## cubic Na₂SrOsO₆ (space group Fm3̄m)
DFT-r2SCAN results
remark: doubtful
hole effective mass (harmonic mean over directions): 2.861 mₑ

## hexagonal MgO (space group P6₃mc)
LDA+U results
volume: 11.6 A^3/atom
observed: MgO (Fm-3m): volume 9.34 Å³/atom (diffraction)

## orthorhombic Pb₃O₄ (space group Pbam), +1.5% biaxial strain in the (100) plane, other dimensions held
DFT-PBEsol results
strain-induced change in total energy: 3.359 meV/atom
mean in-plane stress (negative in compression): 2.068 GPa

## cubic MgTiCuZn (space group F4̄3m), +3% biaxial strain in the (110) plane
DFT-PBEsol results
electronic density of states near the Fermi level (within about 0.2 eV): 0.546 states/eV per atom
mean carrier speed at the Fermi energy: 4.048 10⁵ m/s
strain-induced change in total energy: 17.17 meV/atom
mean in-plane stress (negative in compression): 5.743 GPa

## tetragonal Y₄RuCo (space group I422), on the lattice of Sc4RuCo
HSE03 results
electronic density of states near the Fermi level (within about 0.2 eV): 0.875 states/eV per atom

## trigonal ordered TiS₁.₂₅Te₀.₇₅ (space group P3m1), -1.2% uniaxial strain along [11-20]
r2SCAN+D3(BJ) results
volume: 22.2 A^3/atom

## monoclinic ordered HgS₀.₂₅Te₀.₇₅ (space group C2/m)
DFT-PBEsol results
volume: 25.4 A^3/atom

## monoclinic Cs₂NaInI₄ (space group P2/m)
mBEEF results
electron effective mass: 0.69 mₑ

## MgCaNi2P2 (space group P-3m1)
optB88-vdW results
electronic density of states near the Fermi level (within about 0.2 eV): 0.456 states/eV per atom

## tetragonal Mg₃Cu₂In (space group P4/mmm), -0.75% biaxial strain in the (001) plane
PET-MAD-S 1.6 (machine-learned potential) results
volume: 17.5 A^3/atom

## Tl3VSeS3 (space group R3m)
PET-OMat-S (machine-learned potential) results
formation energy per atom: -0.60 eV/atom

## rhombohedral CsNO₃ (space group R3m)
DFT-HSE06 results
computed band-gap energy: 5.27 eV